Within HSE06, BaCdPF(100) [#129] (t_film = 6.6 Å) is found to have a theoretical bandgap of 1.47 eV. A sheet of HfTiGe2Te8 [Cm] (1 layer) was studied in HSE06, where its theoretical bandgap equals 1.15 eV. Y2GeI2 [#12] was studied in LDA (remark: doubtful: the gap is so narrow that the bands may be crossed or inverted), where its theoretical bandgap equals 0.02 eV. Fe2TaVO8 [#38] was studied in HSE06 (remark: doubtful: the step to a band edge, which was taken from another method's bands, may not hold here), where its theoretical bandgap equals 2.81 eV. Within r2SCAN, a (101) film of TiH2 (about 8 Å thick) is found to have a theoretical bandgap of 0.00 eV. MgZnGe2O6 [#146] was studied in HSEsol, where its theoretical bandgap equals 4.50 eV. Within HSE06@PBE, the (001) facet of moganite (SiO2) [#15] (t_film = 3.4 Å) is found to have a theoretical bandgap of 6.74 eV. As measured, bulk SiO2 (phase not stated) has a band gap of 8.8 eV. Within PBEsol, Al6SbPAs4 [#8] is found to have a theoretical bandgap of 1.17 eV. Within revPBE+D3(BJ), an atomically thin sheet of BiInSe3 [#160] (2-layer slab) is found to have a theoretical bandgap of 0.91 eV. Experimentally, BiInSe3 (alloy, R-3m) has a band gap of 0.85 eV (film, optical). ScAl3O6 [#146] was studied in HSE06, where its theoretical bandgap equals 7.22 eV. A (11-20) slab of CdHgS2 (t_film ≈ 8 Å, surface ∥ parent {110}_cubic, outermost S → Se) was studied in HSE06@PBE, where its theoretical bandgap equals 1.76 eV. Within PBEsol, GeSiO4(110) [#20] (t_film = 5.0 Å) is found to have a theoretical bandgap of 4.27 eV. Within LDA, ZrGeTe [#129] is found to have a theoretical bandgap of 0.00 eV. As measured, it has a band gap of 0 eV (tetragonal ZrSiS-type (PbFCl-type), metallic, no gap). Na2LiTe3(100) [#63] (t_film = 14.1 Å) was studied in PBE, where its theoretical bandgap equals 0.00 eV. Within r2SCAN, SnSi2CGe2(11-20) [#156] (t_film = 7.6 Å) is found to have a theoretical bandgap of 0.16 eV. HfTiO4(010) [#11] (t_film = 7.7 Å) was studied in PBEsol, where its theoretical bandgap equals 3.89 eV. Measurements on HfTiO4 (orthorhombic, Pbcn) find an optical gap of 3.42 eV (nanostructure, nanocrystalline sputtered film, allowed indirect transition, optical transmission).